Simulation summary

Q: What does PET-MAD-S 1.6+D3(BJ) (machine-learned potential) give for InGaNAs (space group P3m1)?
A: The bulk modulus is 93 GPa.

Task: estimate the DFT (PBEsol) result for hcp Ag (space group P63/mmc) (+1.5% biaxial strain in the (0001) plane).
Answer: average DOS within approximately ±0.2 eV of the Fermi level 0.290 states/eV per atom, ⟨v_F⟩ 12.87 10⁵ m/s and mean in-plane normal stress in the tension-positive convention 2.785 GPa

Q: What does PBE+U give for Gd2Cu4Ge3Si (space group P4mm)?
A: The total magnetic moment per atom is 0.00 μB per atom.

Q: What does DFT (r2SCAN) give for cubic BaZrO3 (space group Pm-3m) (started as R3m)?
A: The wavenumber of the lowest-lying optical phonon at the Brillouin zone centre (negative if imaginary) is 104.6 cm⁻¹, the one-third of the trace of the high-frequency dielectric tensor is 4.482, the mean long-wavelength refractive index is 2.117 and the optical anisotropy Δn (n_e − n_o) is 0.000.
In experiments on it, the electronic permittivity is 4.

Task: estimate the SevenNet-l3i5 (machine-learned potential) result for VCoB2 (space group I-4m2).
Answer: VRH shear modulus G 125.9 GPa, isotropic Young's modulus in the Voigt–Reuss–Hill (VRH) scheme 324.4 GPa, elastic constant C11 399.4 GPa, elastic constant C12 174.9 GPa, elastic constant C13 173.3 GPa and elastic constant C33 457.9 GPa

Task: estimate the DFT (LDA) result for Ta4NbC5 (space group R-3m) (+2% biaxial strain in the (0001) plane).
Answer: volume 11.1 A^3/atom

Task: estimate the DFT (PBEsol) result for orthorhombic nickel germanide (space group Pnma) (biaxially strained by +2% in the (001) plane).
Answer: cell parameter a 5.427 Å, lattice parameter b 3.508 Å, c 5.603 Å, calculated density 8.178 g/cc, mean nearest-neighbour (NN) spacing 2.337 Å and shortest Ni–neighbor distance in the first coordination shell 2.337 Å
Measurements on NiGe (Pnma) find a = 5.381, b = 3.428, c = 5.811 Å (diffraction, on the paper's own axes).

Task: estimate the MACE-MPA-0 (machine-learned potential) result for Li4SnSiP4 (space group Amm2) (remark: doubtful: it relaxed to a cell whose proportions differ from the given one's by over 8%).
Answer: enthalpy of formation -0.17 eV per atom